Task: estimate the DFT-PBEsol result for monoclinic Ag2NaPd3O6 (P2/m, monoclinic).
Answer: volume 13.3 Å³/atom

Q: What does GFN1-xTB (tight binding) give for GaAl5P6 (Pmm2)?
A: The volume is 21.6 Å³/atom.

Q: What does MS1 give for tetragonal TaCs2FrO4 (I-42m, tetragonal)?
A: The formation energy is -2.27 eV/atom.

Task: estimate the DFT (LDA) result for Ti3ZnN2 (P63/mmc).
Answer: volume 11.4 Å³/atom

Q: What does PET-OMAD-S (machine-learned potential) give for Ta3TiV2C6 (P3m1)?
A: The shear modulus (Hill average) is 173.0 GPa, the Young's modulus (Hill average) is 432.6 GPa, the elastic constant C11 is 513.5 GPa, the elastic constant C12 is 163.9 GPa, the elastic constant C13 is 193.9 GPa and the elastic constant C33 is 467.0 GPa.

Q: What does DFT-PBEsol give for trigonal Cd2CaSb2 (P-3m1, trigonal) (4 GPa)?
A: The volume is 25.8 Å³/atom.
As measured, Cd2CaSb2 (P-3m1) at ambient pressure has a volume of 28.44 Å³/atom (diffraction).

Task: estimate the DFT (r2SCAN) result for face-centered tetragonal indium.
Answer: density of states within about 0.2 eV of the Fermi level 0.408 states/eV per atom and mean Fermi velocity 16.48 10⁵ m/s

Q: What does DFT-PBEsol give for tetragonal NiCaCN (P4/nmm, tetragonal)?
A: The lowest optical phonon at the zone centre (negative if imaginary) is 149.4 cm⁻¹, the resistivity from phonons at 300 K (in the basal plane) is 36.66 μΩ cm, the resistivity from phonons at 300 K (along c) is 58.62 μΩ cm, the electron-phonon coupling constant λ is 0.383 and the electrons' mean free path at 300 K is 4.633 nm.

Q: What does DFT-PBEsol give for cubic MgCuAgSc (F-43m, cubic) (remark: without LO-TO splitting)?
A: The highest zone-center phonon frequency is 258 cm-1.

Task: estimate the DFT (r2SCAN) result for monoclinic GaInCu2O4 (C2/m, monoclinic).
Answer: calculated smallest direct gap 1.025 eV

Q: What does DFT (r2SCAN) give for monoclinic Cd3PbSe2Te2 (Cm, monoclinic)?
A: The mean electronic relative permittivity is 7.882 and the long-wavelength refractive index (mean over directions) is 2.808.

Task: estimate the rVV10 result for trigonal Ti3SeO5 (P31m, trigonal) (remark: doubtful: two programs disagree under rVV10).
Answer: lowest optical phonon at the zone centre (negative if imaginary) 15.73 cm⁻¹